r²SCAN+rVV10 run on orthorhombic GaAl4Sb5 [Imm2] finished: B0 = 57 GPa
derived from displacements and Berry phases for the dielectric response (r²SCAN+U) run on orthorhombic SrFeSbO5 [Pbam] finished: frequency of the softest polar mode = 88 1/cm
r2SCAN meta-GGA run on triclinic K5Na3Nb5W3O24 [P1] (remark: the magnetic order is undecided) finished: total magnetic moment per atom = 0.0 μB/atom
r2SCAN meta-GGA run on pyrochlore Y2Ge2O7 [Fd-3m] finished: κ_lat along the a axis at 300 K from the phonon Boltzmann equation in r2SCAN = 7.61 W/(m K), component of the lattice thermal conductivity tensor along b at 300 K (DFT-r2SCAN, BTE) = 7.61 W/(m K), c-axis lattice thermal conductivity at 300 K from the Boltzmann transport equation with r2SCAN = 7.61 W/(m K), Λ50 at 300 K (phonon BTE, r2SCAN) = 64.5 nm, isotropic average of the lattice thermal conductivity tensor at 300 K without isotopic disorder (phonon Boltzmann equation, r2SCAN meta-GGA) = 7.64 W/(m K), four-phonon contribution to the total scattering rate of heat-carrying phonons at 300 K (BTE, r2SCAN) = 7.9 %
r2SCAN meta-GGA run on indium monotelluride-II finished: ΔR between polarizations at 532 nm = 0 points
r2SCAN meta-GGA run on orthorhombic PdCu5Ga2 [Pbam], (201) slab finished: surface energy per unit area = 1.3 J/m²
HSE06 hybrid DFT run on rutile germanium oxide finished: theoretical electronic band gap = 3.6 eV; vs experimental value: band gap = 4.68 eV (rutile, 10 K, optical absorption)
r2SCAN meta-GGA run on monoclinic Zr8C2N3 [C2/m], (310) slab finished: vacuum work function = 3.3 eV
r2SCAN meta-GGA run on monoclinic Ce5Hf2O12 [C2/m], (11-1) slab finished: surface energy per unit area = 1.1 J/m²
vdW-DF-cx run on orthorhombic Rb2Te2 [Pbam] finished: total magnetic moment per atom = 0.0 μB/atom
r2SCAN meta-GGA run on monoclinic Li3Ca2SbO6 [C2/m] finished: B0 = 81 GPa
r2SCAN meta-GGA run on tetragonal Sc4Co4Ge7 [I4/mmm], (211) slab finished: surface energy per unit area = 1.6 J/m²